Task: estimate the HSE12 result for α-bismuth (+0.8% (11-20) biaxial strain) (remark: without LO-TO splitting).
Answer: ω_max(Γ) 121 1/cm
In experiments on unstrained Bi (rhombohedral, R-3m), the highest zone-centre phonon is 100 cm⁻¹ (inelastic neutron scattering).

Task: estimate the r2SCAN+rVV10 result for Pb2ZnO2Br2 (space group C2/m) (on the lattice of Pb2ZnO2I2) (remark: without LO-TO splitting).
Answer: ω_max(Γ) 517 1/cm

Task: estimate the LDA result for hexagonal yttrium disilicide (uniaxial [0001] strain of -0.8%) (remark: without LO-TO splitting).
Answer: ω_max(Γ) 422 1/cm

Q: What does vdW-DF-cx give for NiO2 (space group P63mc) (+1.5% biaxial strain in the (0001) plane, other dimensions held) (remark: doubtful: it relaxed to a cell whose proportions differ from the given one's by over 8%; without LO-TO splitting)?
A: The ω_max(Γ) is 638 1/cm.

Task: estimate the GGA-PBEsol result for LaCoNiP2 (space group I-4m2) (remark: without LO-TO splitting).
Answer: ω_max(Γ) 352 1/cm

Task: estimate the r²SCAN result for Mn₂GeS₄ (space group I-42m, #121) (cell parameters taken from Mn₂GeSe₄) (remark: doubtful: it relaxed to a cell whose proportions differ from the given one's by over 8%; without LO-TO splitting).
Answer: ω_max(Γ) 346 1/cm

Task: estimate the GGA-PBEsol result for zircon-type hafnium orthosilicate (-3% (001) biaxial strain) (remark: without LO-TO splitting).
Answer: ω_max(Γ) 1055 1/cm
Experiment gives unstrained HfSiO4 (I41/amd) a highest zone-centre phonon of 1022 cm⁻¹ (powder, Raman spectroscopy).

Task: estimate the MACE-MPA-0 (machine-learned potential) result for Ti₃Mg₅ (space group Pmmm, #47) (remark: without LO-TO splitting).
Answer: ω_max(Γ) 267 1/cm

Q: What does PET-OMat-S (machine-learned potential) give for Ta₂In (space group I4/mmm, #139) (remark: without LO-TO splitting)?
A: The ω_max(Γ) is 185 1/cm.

Q: What does GGA-PBEsol give for YInTe2 (space group R-3m) (remark: without LO-TO splitting)?
A: The ω_max(Γ) is 182 1/cm.

Task: estimate the GGA-PBEsol result for Pt4Pd (space group R-3m) (remark: without LO-TO splitting).
Answer: ω_max(Γ) 210 1/cm

Task: estimate the r2SCAN+D3(BJ) result for C₂HgN₂ (space group I-42d, #122) (under 1.5 GPa pressure) (remark: without LO-TO splitting).
Answer: ω_max(Γ) 2274 1/cm
In the lab, C2HgN2 (I-42d) at ambient pressure shows a highest zone-centre phonon of 2194 cm⁻¹ (infrared spectroscopy).

Q: What does SevenNet-0 (machine-learned potential) give for YZnSn₂ (space group P4/nmm, #129) (remark: without LO-TO splitting)?
A: The ω_max(Γ) is 143 1/cm.

Task: estimate the GFN1-xTB (tight binding) result for TiPt₂S₂Se₄ (space group P3m1, #156) (-0.5% (0001) biaxial strain) (remark: doubtful: it relaxed to a cell whose proportions differ from the given one's by over 8%; without LO-TO splitting).
Answer: ω_max(Γ) 273 1/cm

Task: estimate the PET-MAD-S 1.6 (machine-learned potential) result for ilmenite-type zinc metastannate (space group R-3, #148) (+3.6% axial strain along [0001] at fixed cross-section) (remark: without LO-TO splitting).
Answer: ω_max(Γ) 604 1/cm

Q: What does GGA-PBEsol give for Sn₂GePb₅ (space group Pm, #6) (remark: without LO-TO splitting)?
A: The ω_max(Γ) is 168 1/cm.

Q: What does GGA-PBEsol give for HfSnS₂ (space group R-3m, #166) (remark: without LO-TO splitting)?
A: The ω_max(Γ) is 349 1/cm.

Task: estimate the PET-MAD-S 1.6 (machine-learned potential) result for BeZn2S2Se (space group P3m1) (remark: without LO-TO splitting).
Answer: ω_max(Γ) 604 1/cm

Q: What does HSE give for Sr2PbO4-type cadmium orthostannate (remark: without LO-TO splitting)?
A: The ω_max(Γ) is 624 1/cm.

Q: What does r²SCAN give for TaPt8 (space group I4/mmm) (remark: without LO-TO splitting)?
A: The ω_max(Γ) is 177 1/cm.

Q: What does MACE-MPA-0 (machine-learned potential) give for Pb₂Si (space group Imma, #74) (remark: without LO-TO splitting)?
A: The ω_max(Γ) is 441 1/cm.

Task: estimate the r²SCAN result for Au₂HfCl₂Br₄ (space group C2/m, #12) (cell parameters taken from Tl₂HfCl₂Br₄) (remark: without LO-TO splitting).
Answer: ω_max(Γ) 257 1/cm

Q: What does r²SCAN give for KY2FeO6 (space group R-3) (remark: without LO-TO splitting)?
A: The ω_max(Γ) is 689 1/cm.

Task: estimate the r²SCAN result for BaSnWO6 (space group P312) (remark: without LO-TO splitting).
Answer: ω_max(Γ) 781 1/cm

Q: What does MACE-MPA-0 (machine-learned potential) give for CaAuGa6 (space group P4/mmm) (remark: without LO-TO splitting)?
A: The ω_max(Γ) is 219 1/cm.

Q: What does r2SCAN+D3(BJ) give for Cu₂SnSiO₆ (space group Pmm2, #25) (cell parameters taken from Cu₂SnGeO₆) (remark: without LO-TO splitting)?
A: The ω_max(Γ) is 952 1/cm.

Task: estimate the MACE-MPA-0 (machine-learned potential) result for VIrCo (space group P6₃/mmc, #194) (+0.75% (0001) biaxial strain) (remark: without LO-TO splitting).
Answer: ω_max(Γ) 210 1/cm

Task: estimate the GGA-PBEsol result for Ta2Ti2CN3 (space group P3m1) (remark: without LO-TO splitting).
Answer: ω_max(Γ) 673 1/cm

Task: estimate the r2SCAN+D3(BJ) result for InAl₃AsSb₃ (space group Cm, #8) (remark: without LO-TO splitting).
Answer: ω_max(Γ) 353 1/cm

Q: What does r²SCAN give for FePd₂Cu (space group P4/mmm, #123) (+1.5% axial strain along [001] at fixed cross-section) (remark: without LO-TO splitting)?
A: The ω_max(Γ) is 244 1/cm.

Task: estimate the GGA-PBEsol result for NaSrCaInBr₆ (space group R3, #146) (remark: without LO-TO splitting).
Answer: ω_max(Γ) 188 1/cm

Task: estimate the r²SCAN result for In₃GaP₂Sb₂ (space group C2, #5) (+1% (100) biaxial strain) (remark: without LO-TO splitting).
Answer: ω_max(Γ) 326 1/cm